Calculated properties

compound; symmetry; case; method; remark; volume [Å³ per atom]; experimental value
rhombohedral Ge7Si; R3; -; PET-MAD-S 1.6 (machine-learned potential); -; 20.8; -
orthorhombic MoZrS4; Cmmm; -; DFT (PBE); -; 21.1; -
KBiO2; R-3m; -; MACE-MPA-0 (machine-learned potential); -; 18.2; KBiO2 (C2/c): volume 18.92 Å³/atom (diffraction)
willemite-II Si3N4; -; at 16 gigapascals; GFN1-xTB (tight binding); -; 9.8; Si3N4 (P63/m) at ambient pressure: volume 10.39 Å³/atom (150 K, diffraction)
monoclinic YSc2AlN4; P2/m; -; PET-OMAD-S (machine-learned potential); -; 11.4; -
monoclinic Ge3Si3N8; C2; uniaxial [100] strain of +2.4%; DFT (PBE); -; 10.8; -
tetragonal InAl7; P4/mmm; -; PET-OMAD-S (machine-learned potential); -; 17.4; -
rhombohedral Zn5S4Se; R3m; uniaxial [0001] strain of -1%; DFT (PBEsol); -; 19.8; -
tetragonal SrPbTi2O6; P4/mmm; (001) plane strained biaxially by -1%; DFT (LDA); -; 11.5; -
Au4PbSiP2Sb2; Amm2; -; PET-OMat-S (machine-learned potential); -; 24.4; -
tetragonal Fe2Co3Pd3; P4mm; -; DFT (PBEsol); -; 12.4; -
monoclinic InGaAlN3; Cm; -; DFT (LDA); -; 12.0; -
orthorhombic TiW; Cmmm; (001) plane strained biaxially by -1%; PET-OMat-S (machine-learned potential); -; 16.1; -
rocksalt ZnS; -; -; DFT (PBEsol); -; 15.8; ZnS (10-layer polytype, P63mc): volume 19.76 Å³/atom (diffraction)
tetragonal LaCuOSe; P4/nmm; -; PET-OMAD-S (machine-learned potential); -; 17.5; volume 18.19 Å³/atom (diffraction)
trigonal TiO2; P3_121; (0001) plane strained biaxially by +2.4%; DFT (PBEsol); -; 20.0; unstrained TiO2 (P42/mnm): volume 10.39 Å³/atom (300 K, diffraction)
FeSi-type MnSi; -; (001) plane strained biaxially by +1%; PET-OMat-S (machine-learned potential); -; 11.7; unstrained MnSi (P213): volume 11.82 Å³/atom (diffraction)
rhombohedral TaNb2VN4; R3m; at 1.5 gigapascals; DFT (PBE); -; 10.3; -
rhombohedral AgBiAsI; R3m; -; MACE-MPA-0+D3(BJ) (machine-learned potential); -; 27.8; -
4H-Cu; P63/mmc; -; DFT (PBEsol); -; 11.3; Cu (Fm-3m): volume 11.49 Å³/atom (180 K, diffraction)
tetragonal Hf2Pd; I4/mmm; -; DFT (PBE); -; 19.5; volume 19.48 Å³/atom (diffraction)
trigonal Ga2PSb; P3m1; -; DFT (PBEsol); -; 24.2; -
trigonal SrAl2Si2; P-3m1; at 6 gigapascals; LAK; -; 21.1; -
monoclinic CuMnV2Te7; C2; -; PET-OMat-S (machine-learned potential); doubtful: it relaxed to a cell whose proportions differ from the given one's by over 8%; 29.8; -